Relaxed structures from a DFT study of Er on Ge's site in GeO2 (P3121)

They can include metastable forms and reference structures, such as a clean host or a free molecule. Learned potentials proposed many of the starting structures, and made any amorphous part.

A periodic cell (1 Er, 23 Ge and 48 O atoms, charge +2, net moment 1 μB), relaxed in DD-RSH-CAM with forces of up to 0.27 eV/Å left:
72
Lattice="-4.9875 -8.6387 0 -9.9751 0 0 0 0 -11.3487" pbc="T T T"
Ge -11.03 -2.143 -11.3
O -6.763 -0.668 -11.265
O -4.109 -4.784 -10.756
O -9.22 -4.875 -10.701
O -1.659 -0.634 -10.736
O -14.245 -7.476 -10.298
O -8.658 -7.474 -10.148
O -6.273 -3.148 -10.141
Er -10.944 -8.032 -9.902
O -11.194 -3.203 -9.939
O -13.364 -8.087 -9.606
Ge -5.239 -4.337 -9.517
Ge -2.612 -0.058 -9.456
Ge -10.221 -4.48 -9.355
O -6.21 -5.643 -8.969
O -3.88 -1.112 -8.928
O -11.104 -5.893 -8.846
O -4.342 -3.784 -8.166
O -6.749 -8.153 -8.082
O -9.274 -4.088 -7.987
O -11.448 -8.342 -7.9
Ge -6.096 -6.643 -7.581
Ge -3.82 -2.261 -7.616
Ge -11.126 -6.821 -7.277
O -2.206 -2.449 -7.061
O -4.492 -6.834 -7.034
O -9.464 -6.836 -6.839
O -7.188 -2.893 -6.678
Ge -8.826 -3.281 -6.58
O -4.694 -1.645 -6.288
O -6.963 -5.964 -6.236
O -12.023 -5.994 -6.089
O -9.704 -1.926 -6.071
Ge -1.399 -1.922 -5.653
Ge -8.506 -6.25 -5.587
Ge -3.702 -6.22 -5.637
Ge -6.235 -1.911 -5.616
O -4.317 -4.691 -5.182
O -9.204 -4.579 -5.242
O -6.949 -0.424 -5.185
O -1.882 -0.381 -5.109
O -11.466 -3.09 -4.369
O -13.821 -7.299 -4.307
O -8.646 -7.159 -4.155
O -6.138 -2.841 -4.178
Ge -12.808 -8.585 -3.785
Ge -10.347 -4.223 -3.776
Ge -5.202 -4.214 -3.787
Ge -7.729 -8.561 -3.687
O -6.272 -5.48 -3.314
O -11.205 -5.573 -3.188
O -8.775 -1.211 -3.132
O -3.685 -1.228 -3.141
O -11.663 -8.157 -2.581
O -9.24 -3.841 -2.567
O -4.108 -3.902 -2.503
O -6.676 -8.113 -2.418
Ge -6.087 -6.566 -2.012
Ge -11.08 -6.721 -1.907
Ge -8.579 -2.393 -1.902
Ge -3.524 -2.41 -1.893
O -4.43 -6.694 -1.581
O -6.985 -2.892 -1.524
O -9.492 -6.915 -1.286
O -1.915 -2.674 -1.347
O -6.899 -6.02 -0.578
O -9.412 -1.964 -0.462
O -4.446 -1.959 -0.531
O -11.941 -6.41 -0.378
Ge -6.131 -2.186 -0.214
Ge -3.678 -6.256 -0.128
Ge -8.492 -6.249 -0.046

A periodic cell (1 Er, 23 Ge and 48 O atoms, charge +1), relaxed in DD-RSH-CAM with forces of up to 0.25 eV/Å left:
72
Lattice="-4.9875 -8.6387 0 -9.9751 0 0 0 0 -11.3487" pbc="T T T"
Ge -8.512 -6.254 -11.346
Ge -11.085 -2.072 -11.272
O -12.977 -8.332 -10.862
O -6.646 -0.16 -10.784
O -9.144 -4.789 -10.741
O -1.463 -0.515 -10.603
O -5.843 -3.18 -10.384
O -4.195 -5.871 -10.218
O -8.574 -7.364 -10.034
O -11.257 -3.225 -10.016
Ge -5.093 -4.465 -9.537
Ge -7.579 -8.6 -9.432
Ge -10.217 -4.465 -9.427
O -11.181 -5.822 -9.017
Er -13.953 -8.272 -8.767
O -8.91 -1.657 -8.85
O -3.625 -1.159 -8.823
O -6.382 -5.285 -8.747
O -6.416 -7.976 -8.262
O -4.041 -3.86 -8.334
O -9.374 -4.151 -7.954
O -12.142 -8.075 -7.832
Ge -3.622 -2.366 -7.596
Ge -11.205 -6.714 -7.533
Ge -6.238 -6.42 -7.481
Ge -8.729 -2.625 -7.477
O -9.598 -6.985 -6.955
O -4.569 -6.678 -7.039
O -2.038 -2.545 -6.982
O -7.111 -2.781 -6.923
O -11.998 -5.8 -6.272
O -4.612 -1.852 -6.305
O -9.543 -1.781 -6.184
O -7.128 -6.067 -6.108
Ge -3.58 -6.131 -5.667
Ge -6.2 -2.022 -5.685
Ge -8.773 -6.264 -5.64
Ge -1.186 -1.916 -5.633
O -9.285 -4.698 -5.186
O -1.797 -0.377 -5.173
O -4.262 -4.684 -5.066
O -6.723 -0.484 -5.137
O -13.635 -7.302 -4.424
O -8.777 -7.287 -4.259
O -6.248 -2.991 -4.261
O -11.25 -2.944 -4.26
Ge -12.662 -8.584 -3.82
Ge -7.722 -8.562 -3.8
Ge -10.2 -4.219 -3.818
Ge -5.22 -4.233 -3.703
O -11.136 -5.553 -3.3
O -3.695 -1.246 -3.293
O -6.17 -5.563 -3.193
O -8.755 -1.129 -3.208
O -11.67 -8.103 -2.485
O -6.738 -8.148 -2.452
O -9.162 -3.793 -2.521
O -4.317 -3.736 -2.319
Ge -10.94 -6.632 -1.993
Ge -6.075 -6.671 -1.9
Ge -8.641 -2.274 -1.936
Ge -3.668 -2.203 -1.876
O -4.435 -6.964 -1.452
O -9.358 -6.833 -1.383
O -7.027 -2.392 -1.375
O -2.114 -2.512 -1.238
O -11.868 -5.975 -0.671
O -4.558 -1.405 -0.626
O -6.874 -6.075 -0.496
O -9.52 -1.842 -0.542
Ge -13.329 -6.657 -0.184
Ge -6.128 -1.803 -0.059

A periodic cell (1 Er, 23 Ge and 48 O atoms, net moment 1 μB), relaxed in DD-RSH-CAM with forces of up to 0.18 eV/Å left:
72
Lattice="-4.9875 -8.6387 0 -9.9751 0 0 0 0 -11.3487" pbc="T T T"
Ge -11.048 -2.094 -11.295
O -6.632 -0.34 -11.061
O -4.334 -4.48 -10.973
O -9.2 -4.834 -10.744
O -1.6 -0.562 -10.738
O -4.109 -7.015 -10.136
O -8.61 -7.405 -10.043
O -11.248 -3.226 -10.014
O -6.193 -2.808 -10.027
Er -8.084 -0.068 -9.631
Ge -7.582 -8.636 -9.457
Ge -5.241 -4.151 -9.54
Ge -10.213 -4.454 -9.415
O -11.177 -5.806 -8.911
O -6.264 -5.393 -8.925
O -3.624 -1.217 -8.851
O -9.107 -1.621 -8.759
O -6.604 -8.062 -8.173
O -4.215 -3.807 -8.198
O -11.596 -8.26 -7.864
O -9.351 -4.16 -7.948
Ge -6.056 -6.527 -7.654
Ge -3.628 -2.335 -7.553
Ge -8.761 -2.609 -7.451
Ge -10.984 -6.621 -7.423
O -4.431 -6.794 -7.127
O -7.09 -2.679 -7.015
O -9.386 -6.895 -6.934
O -2.059 -2.628 -6.93
O -4.601 -1.722 -6.277
O -6.898 -6.014 -6.23
O -11.961 -6.075 -6.142
O -9.499 -1.986 -6.026
Ge -3.64 -6.267 -5.69
Ge -6.199 -1.988 -5.718
Ge -8.48 -6.242 -5.614
Ge -11.142 -2.054 -5.578
O -4.233 -4.759 -5.154
O -6.838 -0.491 -5.163
O -9.174 -4.777 -5.061
O -1.696 -0.493 -5.116
O -13.77 -7.396 -4.409
O -8.601 -7.34 -4.304
O -6.202 -3.01 -4.34
O -11.262 -3.121 -4.239
Ge -5.204 -4.292 -3.81
Ge -7.771 -0.008 -3.796
Ge -2.654 -0.015 -3.776
Ge -10.174 -4.344 -3.72
O -6.277 -5.54 -3.32
O -3.62 -1.326 -3.266
O -11.164 -5.635 -3.21
O -8.756 -1.259 -3.152
O -11.771 -8.157 -2.485
O -4.18 -3.876 -2.494
O -6.681 -8.166 -2.443
O -9.193 -3.86 -2.392
Ge -6.147 -6.608 -1.977
Ge -3.516 -2.4 -1.926
Ge -11.176 -6.684 -1.846
Ge -8.552 -2.365 -1.848
O -4.505 -6.681 -1.526
O -6.918 -2.595 -1.401
O -1.909 -2.622 -1.354
O -9.567 -6.926 -1.304
O -12.068 -5.97 -0.561
O -7.034 -6.04 -0.622
O -4.374 -1.733 -0.61
O -9.403 -1.818 -0.427
Ge -3.761 -6.032 -0.109
Ge -6.013 -1.848 -0.121
Ge -8.611 -6.319 -0.018

A periodic cell (1 Er, 23 Ge and 48 O atoms, charge -1), relaxed in DD-RSH-CAM:
72
Lattice="-4.9875 -8.6387 0 -9.9751 0 0 0 0 -11.3487" pbc="T T T"
Ge -11.047 -2.111 -11.277
O -6.66 -0.328 -11.113
O -4.351 -4.511 -10.975
O -1.623 -0.576 -10.751
O -9.208 -4.836 -10.716
O -4.079 -7.033 -10.083
O -8.603 -7.406 -10.048
O -11.256 -3.245 -10.002
O -6.195 -2.816 -10.042
Ge -5.246 -4.155 -9.544
Er -7.913 -0.008 -9.464
Ge -2.592 0.001 -9.46
Ge -10.232 -4.481 -9.373
O -11.185 -5.816 -8.878
O -6.27 -5.391 -8.917
O -3.612 -1.235 -8.873
O -9.079 -1.608 -8.828
O -6.614 -8.06 -8.169
O -4.223 -3.801 -8.201
O -9.333 -4.131 -7.943
O -11.652 -8.309 -7.816
Ge -6.063 -6.525 -7.64
Ge -3.63 -2.331 -7.562
Ge -8.75 -2.567 -7.494
Ge -11.043 -6.798 -7.443
O -4.446 -6.783 -7.108
O -9.398 -6.897 -6.954
O -7.09 -2.678 -7.013
O -2.054 -2.608 -6.947
O -4.581 -1.73 -6.27
O -11.923 -6.03 -6.153
O -6.919 -6.01 -6.23
O -9.497 -1.944 -6.063
Ge -13.558 -6.265 -5.708
Ge -6.196 -1.962 -5.736
Ge -8.517 -6.242 -5.65
Ge -11.132 -2.041 -5.597
O -4.213 -4.767 -5.16
O -9.163 -4.77 -5.056
O -6.786 -0.49 -5.099
O -1.695 -0.488 -5.116
O -13.751 -7.384 -4.41
O -6.192 -3.014 -4.371
O -8.609 -7.33 -4.317
O -11.253 -3.111 -4.259
Ge -7.648 -8.637 -3.786
Ge -5.193 -4.287 -3.833
Ge -7.768 0.001 -3.785
Ge -10.183 -4.349 -3.736
O -6.259 -5.528 -3.308
O -3.615 -1.311 -3.259
O -11.18 -5.624 -3.199
O -8.761 -1.254 -3.159
O -11.772 -8.147 -2.473
O -6.686 -8.146 -2.454
O -4.172 -3.868 -2.514
O -9.202 -3.869 -2.41
Ge -6.142 -6.597 -1.97
Ge -8.567 -2.373 -1.861
Ge -3.522 -2.396 -1.924
Ge -11.183 -6.675 -1.834
O -4.51 -6.703 -1.498
O -6.932 -2.613 -1.418
O -9.568 -6.907 -1.301
O -1.926 -2.628 -1.34
O -12.077 -5.959 -0.557
O -7.042 -6.03 -0.622
O -4.405 -1.741 -0.621
O -9.428 -1.855 -0.458
Ge -3.76 -6.073 -0.07
Ge -6.05 -1.84 -0.133
Ge -8.618 -6.307 -0.008

A periodic cell (1 Er, 23 Ge and 48 O atoms, net moment 1 μB), relaxed in DD-RSH-CAM with forces of up to 0.11 eV/Å left:
72
Lattice="-4.9875 -8.6387 0 -9.9751 0 0 0 0 -11.3487" pbc="T T T"
Ge -11.044 -2.085 -11.301
O -6.605 -0.327 -11.064
O -4.339 -4.486 -10.973
O -9.181 -4.822 -10.739
O -1.604 -0.557 -10.738
O -4.11 -7.016 -10.128
O -8.616 -7.398 -10.036
O -11.247 -3.223 -10.026
O -6.181 -2.81 -10.028
Er -8.109 -0.105 -9.668
Ge -5.239 -4.158 -9.537
Ge -2.605 0 -9.461
Ge -10.205 -4.439 -9.418
O -11.177 -5.791 -8.926
O -6.274 -5.39 -8.92
O -3.632 -1.223 -8.856
O -9.117 -1.647 -8.765
O -6.617 -8.066 -8.173
O -4.212 -3.813 -8.193
O -11.622 -8.242 -7.92
O -9.359 -4.17 -7.934
Ge -6.075 -6.529 -7.651
Ge -3.63 -2.338 -7.555
Ge -10.998 -6.614 -7.441
Ge -8.762 -2.618 -7.445
O -4.452 -6.796 -7.118
O -7.09 -2.691 -7.007
O -9.412 -6.907 -6.927
O -2.058 -2.621 -6.934
O -4.6 -1.727 -6.276
O -11.972 -6.083 -6.157
O -6.923 -6.013 -6.234
O -9.499 -1.98 -6.023
Ge -3.648 -6.266 -5.692
Ge -6.197 -1.998 -5.711
Ge -8.502 -6.243 -5.617
Ge -11.144 -2.045 -5.58
O -4.233 -4.755 -5.152
O -6.84 -0.495 -5.174
O -9.177 -4.772 -5.058
O -1.7 -0.484 -5.121
O -13.766 -7.389 -4.404
O -8.616 -7.339 -4.305
O -6.201 -3.01 -4.328
O -11.264 -3.112 -4.242
Ge -5.198 -4.29 -3.802
Ge -7.761 0 -3.802
Ge -2.66 -0.009 -3.781
Ge -10.172 -4.329 -3.716
O -6.267 -5.539 -3.312
O -3.621 -1.324 -3.274
O -11.164 -5.617 -3.203
O -8.745 -1.247 -3.153
O -11.75 -8.149 -2.501
O -4.169 -3.875 -2.49
O -6.687 -8.163 -2.447
O -9.19 -3.845 -2.392
Ge -6.144 -6.61 -1.973
Ge -3.505 -2.395 -1.932
Ge -11.17 -6.675 -1.847
Ge -8.543 -2.352 -1.847
O -4.504 -6.694 -1.52
O -6.909 -2.585 -1.4
O -1.895 -2.608 -1.368
O -9.562 -6.914 -1.301
O -12.072 -5.966 -0.568
O -7.03 -6.043 -0.616
O -4.363 -1.733 -0.613
O -9.398 -1.804 -0.428
Ge -3.761 -6.037 -0.105
Ge -6.001 -1.842 -0.119
Ge -8.608 -6.313 -0.013

A periodic cell (24 Ge and 48 O atoms), relaxed in HSE06 with forces of up to 0.14 eV/Å left:
72
Lattice="-4.9875 -8.6387 0 -9.9751 0 0 0 0 -11.3487" pbc="T T T"
Ge -8.626 -6.293 -11.329
Ge -3.635 -6.295 -11.329
Ge -6.13 -1.98 -11.335
Ge -1.144 -1.98 -11.325
O -9.226 -4.758 -10.784
O -4.247 -4.758 -10.805
O -6.752 -0.445 -10.812
O -1.731 -0.44 -10.78
O -13.754 -7.366 -9.963
O -8.78 -7.387 -9.985
O -11.293 -3.08 -9.985
O -6.283 -3.055 -9.972
Ge -10.258 -4.362 -9.439
Ge -5.258 -4.354 -9.445
Ge -7.752 -0.036 -9.444
Ge -2.765 -0.035 -9.44
O -11.27 -5.678 -8.936
O -6.271 -5.671 -8.941
O -8.775 -1.344 -8.935
O -3.786 -1.348 -8.941
O -11.757 -8.27 -8.061
O -4.294 -3.933 -8.056
O -6.805 -8.244 -8.042
O -9.31 -3.924 -8.045
Ge -3.676 -2.391 -7.551
Ge -11.147 -6.726 -7.549
Ge -6.166 -6.709 -7.545
Ge -8.666 -2.396 -7.545
O -4.535 -6.959 -7.009
O -9.51 -6.938 -7.023
O -7.041 -2.667 -7.001
O -2.041 -2.618 -7.016
O -12.011 -6.059 -6.19
O -7.022 -6.018 -6.195
O -9.519 -1.72 -6.182
O -4.543 -1.717 -6.2
Ge -8.657 -6.266 -5.662
Ge -3.672 -6.286 -5.656
Ge -6.174 -1.968 -5.66
Ge -1.181 -1.95 -5.657
O -6.803 -0.43 -5.158
O -9.278 -4.728 -5.146
O -4.283 -4.741 -5.148
O -1.793 -0.409 -5.142
O -13.765 -7.328 -4.265
O -8.777 -7.319 -4.279
O -11.281 -3.004 -4.276
O -6.277 -3.01 -4.268
Ge -7.758 -8.627 -3.762
Ge -10.255 -4.308 -3.764
Ge -5.253 -4.317 -3.764
Ge -7.755 0 -3.762
O -11.275 -5.61 -3.239
O -6.274 -5.616 -3.235
O -8.783 -1.289 -3.221
O -3.792 -1.291 -3.241
O -11.713 -8.232 -2.418
O -6.755 -8.222 -2.398
O -9.246 -3.91 -2.403
O -4.239 -3.908 -2.408
Ge -11.117 -6.691 -1.883
Ge -6.131 -6.691 -1.872
Ge -8.627 -2.378 -1.871
Ge -3.635 -2.369 -1.881
O -9.472 -6.909 -1.373
O -4.49 -6.93 -1.359
O -6.98 -2.611 -1.369
O -1.99 -2.584 -1.372
O -11.968 -6.07 -0.497
O -6.982 -6.058 -0.489
O -9.471 -1.762 -0.476
O -4.487 -1.747 -0.492

A periodic cell (24 Ge and 48 O atoms), relaxed in DD-RSH-CAM with forces of up to 0.21 eV/Å left:
72
Lattice="-4.9875 -8.6387 0 -9.9751 0 0 0 0 -11.3487" pbc="T T T"
Ge -8.642 -6.315 -11.329
Ge -3.656 -6.32 -11.325
Ge -6.143 -2 -11.328
Ge -1.157 -2 -11.323
O -9.24 -4.816 -10.754
O -4.257 -4.815 -10.767
O -6.754 -0.498 -10.774
O -1.747 -0.496 -10.754
O -13.723 -7.404 -9.997
O -8.743 -7.412 -10.013
O -11.245 -3.096 -10.005
O -6.24 -3.079 -9.995
Ge -10.241 -4.362 -9.432
Ge -5.242 -4.356 -9.438
Ge -7.735 -0.04 -9.44
Ge -2.751 -0.036 -9.439
O -11.243 -5.642 -8.893
O -6.239 -5.641 -8.899
O -8.735 -1.32 -8.892
O -3.751 -1.32 -8.9
O -11.762 -8.213 -8.093
O -6.798 -8.199 -8.081
O -9.294 -3.882 -8.078
O -4.294 -3.885 -8.084
Ge -11.164 -6.703 -7.543
Ge -6.179 -6.695 -7.542
Ge -8.674 -2.383 -7.542
Ge -3.687 -2.376 -7.546
O -9.559 -6.907 -6.992
O -4.579 -6.933 -6.978
O -7.082 -2.635 -6.973
O -2.087 -2.603 -6.979
O -12.059 -6.085 -6.215
O -7.07 -6.06 -6.217
O -9.567 -1.748 -6.22
O -4.588 -1.738 -6.228
Ge -8.672 -6.292 -5.657
Ge -3.687 -6.302 -5.652
Ge -6.188 -1.98 -5.66
Ge -1.192 -1.978 -5.654
O -9.281 -4.792 -5.099
O -4.296 -4.79 -5.119
O -6.812 -0.476 -5.125
O -1.796 -0.47 -5.107
O -13.731 -7.355 -4.295
O -8.75 -7.365 -4.316
O -11.237 -3.038 -4.304
O -6.234 -3.027 -4.296
Ge -7.743 -8.637 -3.763
Ge -10.236 -4.316 -3.755
Ge -5.239 -4.317 -3.762
Ge -7.745 -0.002 -3.76
O -11.24 -5.585 -3.194
O -6.241 -5.587 -3.199
O -8.745 -1.268 -3.186
O -3.758 -1.269 -3.198
O -11.726 -8.184 -2.445
O -6.76 -8.172 -2.434
O -9.245 -3.858 -2.428
O -4.242 -3.864 -2.439
Ge -11.136 -6.68 -1.873
Ge -6.149 -6.675 -1.873
Ge -8.638 -2.359 -1.864
Ge -3.648 -2.359 -1.875
O -9.525 -6.897 -1.332
O -4.541 -6.907 -1.327
O -7.026 -2.589 -1.332
O -2.035 -2.573 -1.337
O -12.02 -6.1 -0.519
O -7.033 -6.085 -0.522
O -9.517 -1.78 -0.505
O -4.532 -1.782 -0.517
